Computed values

formula, symmetry, case, method, remark, result, lab value
PdLa₂O₄, I4/mmm, at the lattice parameters of La₂CuO₄, AM05, -, density of states within about 0.2 eV of the Fermi energy 0.219 states/eV per atom, -
Ni₄Pt₂FePd, Pmmm, -, DFT-r2SCAN, -, density of states within about 0.2 eV of the Fermi energy 0.827 states/eV per atom; spin polarization ratio near the Fermi energy -61.63 %; maximum spin magnetic moment on a single atom 3.270 μ_B, -
Ta4AsBr, P4mm, -, DFT (LDA), -, density of states within about 0.2 eV of the Fermi energy 0.681 states/eV per atom, -
Zn₆WHf, P4/mmm, -, DFT-PBE, -, density of states within about 0.2 eV of the Fermi energy 0.281 states/eV per atom, -
WMo₂TaAs₆, Cm, uniaxial strain ε = +3% along [010], revPBE, -, density of states within about 0.2 eV of the Fermi energy 0.407 states/eV per atom, -
TaSi4C5, R3m, -, DFT-r2SCAN, -, density of states within about 0.2 eV of the Fermi energy 0.245 states/eV per atom, -
Co₂Pd₂GeSi₃, Pm, -, DFT-PBE, -, density of states within about 0.2 eV of the Fermi energy 0.344 states/eV per atom, -
NiAs-type BiRh, P6₃/mmc, -, DFT-PBE, -, density of states within about 0.2 eV of the Fermi energy 0.601 states/eV per atom; average Fermi velocity 6.399 10⁵ m/s, -
Co₂Hf, Fd3̄m, -, DFT-r2SCAN, -, density of states within about 0.2 eV of the Fermi energy 0.490 states/eV per atom; spin polarization ratio near the Fermi energy 0.92 %; maximum spin magnetic moment on a single atom 1.220 μ_B, -
SnCd₃HgPd₃, Pm, -, DFT-PBE, -, density of states within about 0.2 eV of the Fermi energy 0.331 states/eV per atom, -
AlB2-type titanium diboride, -, -, PW91, -, density of states within about 0.2 eV of the Fermi energy 0.131 states/eV per atom, -
TaInSe2, P-6m2, -, DFT-PBEsol, -, density of states within about 0.2 eV of the Fermi energy 0.366 states/eV per atom; average Fermi velocity 4.908 10⁵ m/s, -
A15 Nb3Sn, Pm-3n, -, WC, -, density of states within about 0.2 eV of the Fermi energy 1.450 states/eV per atom, -
SnGe₂Si₂, R3m, -, WC, -, density of states within about 0.2 eV of the Fermi energy 0.165 states/eV per atom, -
ditantalum silicide (Ta₂Si), P3̄m1, -, DFT-PBE, -, density of states within about 0.2 eV of the Fermi energy 0.411 states/eV per atom; average Fermi velocity 4.722 10⁵ m/s, -
TiHf₂C₃, P3̄m1, -, DFT-PBEsol, -, "density of states within about 0.2 eV of the Fermi energy 0.146 states/eV per atom; direction-averaged ω_p 3.580 eV; ħω_p,ab 3.531 eV; Drude plasma energy ħω_p along the c axis 3.676 eV; orientationally averaged ρλ figure of merit 25.12 10⁻¹⁶ Ω m²; resistivity–mean free path product in the basal plane 26.32 10⁻¹⁶ Ω m²", -
nickel phosphorus trisulfide (NiPS₃), C2/m, uniaxial strain ε = +1% along [100], vdW-DF-cx, not the ground state, density of states within about 0.2 eV of the Fermi energy 0.651 states/eV per atom; spin polarization ratio near the Fermi energy 6.57 %; maximum spin magnetic moment on a single atom 0.835 μ_B, "unstrained NiPS3 (monoclinic layered honeycomb, C2/m): ordered moment = 1.05 μB (for Ni, quoted from earlier experiment)"
B2 RuTa, -, -, MS2, -, density of states within about 0.2 eV of the Fermi energy 1.507 states/eV per atom; average Fermi velocity 3.524 10⁵ m/s, -
NiMgH₂, P4/mmm, +1% biaxial strain parallel to (001), DFT-PBEsol, -, density of states within about 0.2 eV of the Fermi energy 0.174 states/eV per atom; average Fermi velocity 7.893 10⁵ m/s, -
WZr₂Hf₂C₅, R3̄m, -1% biaxial strain parallel to (0001), DFT-PBEsol, -, density of states within about 0.2 eV of the Fermi energy 0.218 states/eV per atom; E(ε) − E(0) 4.044 meV/atom; average of the two in-plane principal stresses (tension taken as positive) -5.591 GPa, -
Pd₂Pt₂GeSi₃, Pm, -, DFT-PBE, -, density of states within about 0.2 eV of the Fermi energy 0.254 states/eV per atom, -
Ag₆Mo, Fm3̄m, uniaxial strain ε = -0.5% along [111], DFT-PBEsol, -, density of states within about 0.2 eV of the Fermi energy 0.503 states/eV per atom; spin polarization ratio near the Fermi energy -5.92 %; maximum spin magnetic moment on a single atom 2.317 μ_B; E(ε) − E(0) 0.106 meV/atom; uniaxial tensile stress (negative in compression) -0.405 GPa, -
fcc tin, -, -, DFT-PBEsol, -, density of states within about 0.2 eV of the Fermi energy 0.531 states/eV per atom; average Fermi velocity 15.07 10⁵ m/s; G_H 7.46 GPa; E_Hill 21.40 GPa; elastic stiffness constant C11 56.07 GPa; elastic stiffness constant C12 53.58 GPa, "Sn (I41/amd): shear modulus = 18 GPa, Young's modulus = 50 GPa (293 K, annealed)"
Au₂ClI, R3̄m, -, RPBE, -, density of states within about 0.2 eV of the Fermi energy 0.318 states/eV per atom; average Fermi velocity 3.636 10⁵ m/s, -
hexagonal close-packed vanadium, -, -, AM05, -, density of states within about 0.2 eV of the Fermi energy 1.693 states/eV per atom, -
NiAs-type vanadium phosphide, -, -, MS2, -, density of states within about 0.2 eV of the Fermi energy 0.600 states/eV per atom; average Fermi velocity 2.477 10⁵ m/s, -
rock-salt NbC, Fm-3m, -, SCAN, -, density of states within about 0.2 eV of the Fermi energy 0.352 states/eV per atom; average Fermi velocity 8.531 10⁵ m/s, -
Pb₂Si, Imm2, uniaxial strain ε = +0.75% along [100], DFT-r2SCAN, -, density of states within about 0.2 eV of the Fermi energy 0.170 states/eV per atom; E(ε) − E(0) 0.208 meV/atom; uniaxial tensile stress (negative in compression) 0.338 GPa, -
CrPb₂Se₂Te, P3m1, -, DFT-PBEsol, -, density of states within about 0.2 eV of the Fermi energy 0.322 states/eV per atom; spin polarization ratio near the Fermi energy 4.18 %; maximum spin magnetic moment on a single atom 3.100 μ_B, -
D022-Ga₃Ti, I4/mmm, -, DFT-PBE, -, "density of states within about 0.2 eV of the Fermi energy 0.374 states/eV per atom; average Fermi velocity 5.417 10⁵ m/s; direction-averaged ω_p 4.534 eV; ħω_p,ab 4.699 eV; Drude plasma energy ħω_p along the c axis 4.184 eV; orientationally averaged ρλ figure of merit 14.63 10⁻¹⁶ Ω m²", -
Pt₂GeNi, Pmn2₁, at the lattice parameters of Pt₂GeSi, WC, -, density of states within about 0.2 eV of the Fermi energy 0.874 states/eV per atom, -
Si₃GeSSe₇, -, free-standing 2D crystal, DFT-PBEsol, -, density of states within about 0.2 eV of the Fermi energy 0.140 states/eV per atom, -